Computed values

WReO6 [P4/mmm, No. 123] by PET-OMat-S (machine-learned potential) → Hill-averaged shear modulus GH 134.7 GPa, Young's modulus (Voigt–Reuss–Hill average) 337.1 GPa, C11 601.2 GPa, C12 41.64 GPa, C13 37.72 GPa, C33 597.9 GPa
ZnGeN2 [P3m1], on the lattice of ZnSiN2 by DFT (PBEsol) → Hill-averaged shear modulus GH 82.09 GPa, Young's modulus (Voigt–Reuss–Hill average) 221.7 GPa, C11 361.4 GPa, C12 193.7 GPa, C13 160.2 GPa, C33 477.1 GPa
Y2Ga2AlN5 [I-4m2, No. 119] by PET-OMAD-S (machine-learned potential) → Hill-averaged shear modulus GH 37.67 GPa, Young's modulus (Voigt–Reuss–Hill average) 104.1 GPa, C11 267.1 GPa, C12 69.41 GPa, C13 119.8 GPa, C33 181.8 GPa
NiCu4 [R-3m, No. 166] by EAM (force field) → Hill-averaged shear modulus GH 57.53 GPa, Young's modulus (Voigt–Reuss–Hill average) 151.1 GPa, C11 236.5 GPa, C12 96.51 GPa, C13 75.88 GPa, C33 245.5 GPa
In4AsP3 [P-43m, No. 215] by PET-MAD-S 1.6 (machine-learned potential) → Hill-averaged shear modulus GH 28.20 GPa, Young's modulus (Voigt–Reuss–Hill average) 73.50 GPa, C11 85.86 GPa, C12 50.52 GPa, C44 38.57 GPa, Hill-averaged Poisson ratio 0.303
NbN (niobium mononitride) [I41md, No. 109] by DFT (PBEsol) → Hill-averaged shear modulus GH 249.8 GPa, Young's modulus (Voigt–Reuss–Hill average) 601.5 GPa, C11 734.1 GPa, C12 156.6 GPa, C13 154.8 GPa; vs experimental value: NbN (hexagonal epsilon-NbN, P63/mmc): shear modulus = 200.5 GPa (ceramic, 300 K, ultrasonic interferometry); NbN (ε, hexagonal, P63/mmc): Young's modulus = 483.4 GPa
BaCaTi2O6 [R3m] by rigid-ion Morse (force field) (remark: doubtful) → Hill-averaged shear modulus GH 95.30 GPa, Young's modulus (Voigt–Reuss–Hill average) 240.5 GPa, C11 251.3 GPa, C12 126.8 GPa, C44 126.7 GPa, Hill-averaged Poisson ratio 0.262
PrN (praseodymium mononitride) [Fm-3m, No. 225] by MACE-MPA-0 (machine-learned potential) → Hill-averaged shear modulus GH 93.78 GPa, Young's modulus (Voigt–Reuss–Hill average) 231.1 GPa, C11 264.4 GPa, C12 83.36 GPa, C44 95.99 GPa, Hill-averaged Poisson ratio 0.232